Calculated properties

Compound; Space group; System; Functional; Result; experiment
beta-Be3N2; -; -; DD-r2SCANH; calculated smallest direct gap 7.074 eV; Be3N2 (Ia-3): band gap 3.8 eV (film, ellipsometry)
HLi3Se; Pm-3m, no. 221; -0.5% biaxial strain in the (111) plane; DFT-PBEsol; calculated smallest direct gap 3.985 eV; -
C14H16Cl2N2O6; P-1, no. 2; -; r2SCAN+D3(BJ); calculated smallest direct gap 1.650 eV; -
Cd4ZnO5; I4; -; DFT-HSE06; calculated smallest direct gap 2.152 eV; Cd0.8Zn0.2O (alloy, Fm-3m): optical gap 2.52 eV (film, Optical gap)
Lu2AlNbO7; Cm; +1.6% biaxial strain in the (001) plane; vdW-DF-cx; calculated smallest direct gap 3.997 eV; -
Cd2HgO3; Imm2, no. 44; -; M05-2X; calculated smallest direct gap 3.076 eV; -
C3H9ClSi; P21/m; at 2 GPa; DD-r2SCANH; calculated smallest direct gap 9.711 eV; -
AgGaSe2; P-4m2, no. 115; -; DFT-HSE06; calculated smallest direct gap 0.942 eV; AgGaSe2 (I-42d): band gap 1.8 eV (powder, optical band gap)
BrFPb; -; isolated sheet, on the lattice of PbFI; DFT-HSE06; calculated smallest direct gap 4.447 eV; -
Cd2O8Pd2Pt; C2/m, no. 12; on the lattice of Pd2PtZn2O8; HSE12; "calculated smallest direct gap 3.376 eV; median energy of the optical transitions 6.765 eV"; -
H3Se2; P1; at 2 GPa; B3LYP; calculated smallest direct gap 4.044 eV; -
BaMg2O7Si2; C2/c, no. 15; -; GW (G₀W₀@r2SCAN); calculated smallest direct gap 7.383 eV; -